First-principles data

Task: estimate the DFT (PBEsol) result for C$_{2}$Cr$_{2}$Sr [I4/mmm, #139] ((001)-plane biaxial strain: +1%).
Answer: volume 14 Å³ per atom

Q: What does HSE06 hybrid DFT give for Na2RuClBr5 [I4mm]?
A: The volume is 34 Å³ per atom.

Task: estimate the r2SCAN+SOC result for Mg6S5Se [P-3m1].
Answer: volume 18 Å³ per atom

Task: estimate the MACE-MPA-0 (machine-learned potential) result for BMn$_{2}$ [I4/mcm, #140].
Answer: volume 9 Å³ per atom
When it is measured, the volume is 9.29 Å³/atom (diffraction).

Q: What does PET-OMat-S (machine-learned potential) give for Al$_{4}$LaSc$_{5}$ [P4/mmm, #123]?
A: The volume is 22 Å³ per atom.

Task: estimate the DFT-LDA result for B$_{3}$Rh$_{2}$ [P6$_{3}$/mmc, #194].
Answer: volume 9 Å³ per atom

Task: estimate the optB88-vdW result for La$_{2}$O$_{2}$Se [P$\bar{3}$m1, #164] (at p = 0.5 GPa).
Answer: volume 21 Å³ per atom
Measurements on La2O2Se (P-3m1) at ambient pressure find a volume of 20.44 Å³/atom (diffraction).

Q: What does MS2 give for Al$_{4}$As$_{2}$NP [P$\bar{4}$2m, #111]?
A: The volume is 18 Å³ per atom.

Q: What does DFT (PBEsol) give for AlCu$_{2}$PdPt$_{2}$Ti$_{3}$ [Amm2, #38]?
A: The volume is 14 Å³ per atom.

Q: What does r2SCAN+SOC give for NiAs-type NbS [P6$_{3}$/mmc, #194] (uniaxial [1$\bar{1}$00] strain of -2%)?
A: The volume is 15 Å³ per atom.
When unstrained NbS (P63/mmc) is measured, the volume is 15.42 Å³/atom (diffraction).

Q: What does PET-MAD-S 1.6 (machine-learned potential) give for K2CuBr [Cmcm]?
A: The volume is 35 Å³ per atom.

Task: estimate the WC result for MgF2 [Pbcn].
Answer: volume 11 Å³ per atom
Experiment gives MgF2 (P42/mnm) a volume of 10.73 Å³/atom (diffraction).

Q: What does DFT (PBEsol) give for ordered Ta$_{0.5}$Nb$_{1.5}$Mn [Fmm2, #42]?
A: The volume is 16 Å³ per atom.

Task: estimate the DFT (PBEsol) result for MgCu2SiS4 [I-42m] (+2.25% biaxial strain in the (001) plane).
Answer: volume 18 Å³ per atom
Experiment gives unstrained MgCu2SiS4 (Pmn21) a volume of 18.83 Å³/atom (293 K, diffraction).

Q: What does r2SCAN+SOC give for CuY$_{3}$Zn$_{2}$ [P$\bar{3}$m1, #164]?
A: The volume is 22 Å³ per atom.

Q: What does DFT (PBEsol) give for YCoC2 [Amm2]?
A: The volume is 12 Å³ per atom.

Q: What does PET-OMat-S+D3(BJ) (machine-learned potential) give for As$_{3}$In$_{7}$NP$_{3}$ [R3m, #160]?
A: The volume is 25 Å³ per atom.

Q: What does r2SCAN meta-GGA give for CdHgSeTe [Pm]?
A: The volume is 32 Å³ per atom.

Q: What does optB86b-vdW give for As$_{2}$Ru$_{3}$ [P$\bar{3}$m1, #164]?
A: The volume is 15 Å³ per atom.

Q: What does SCAN give for Cd$_{2}$PbTe$_{3}$ [Imm2, #44]?
A: The volume is 39 Å³ per atom.

Task: estimate the HSE06 hybrid DFT result for B$_{2}$CrV [Amm2, #38] (at p = 5 GPa).
Answer: volume 8 Å³ per atom

Q: What does DFT (PBEsol) give for BeS [P4$_{2}$/mnm, #136]?
A: The volume is 15 Å³ per atom.

Task: estimate the HSE06 hybrid DFT result for CuHfIr [Cmcm, #63].
Answer: volume 16 Å³ per atom

Task: estimate the rVV10 result for O$_{4}$Pb$_{2}$Sn [P1, #1] ((001)-plane biaxial strain: +1.5%).
Answer: volume 19 Å³ per atom

Task: estimate the r2SCAN meta-GGA result for Mn2WSi [Ama2].
Answer: volume 12 Å³ per atom

Task: estimate the DFT-LDA result for CdTe$_{6}$Zn$_{5}$ [P31m, #157].
Answer: volume 28 Å³ per atom

Task: estimate the r2SCAN+D3(BJ)-ATM result for TaAg2Cu3 [P4mm] (at 8 GPa).
Answer: volume 14 Å³ per atom

Task: estimate the DFT (PBEsol) result for Cd2Hg2SeS3 [C2].
Answer: volume 26 Å³ per atom

Task: estimate the BEEF-vdW result for Mo2PtRh [P4/mmm].
Answer: volume 15 Å³ per atom

Q: What does PET-MAD-S 1.6 (machine-learned potential) give for CGeSi$_{8}$ [R3m, #160]?
A: The volume is 18 Å³ per atom.

Q: What does DFT (PBEsol) give for Ta5Mo3 [Cmmm]?
A: The volume is 17 Å³ per atom.

Task: estimate the r2SCAN+D3(BJ) result for AgGa$_{5}$Sc$_{3}$ [P$\bar{6}$2m, #189].
Answer: volume 17 Å³ per atom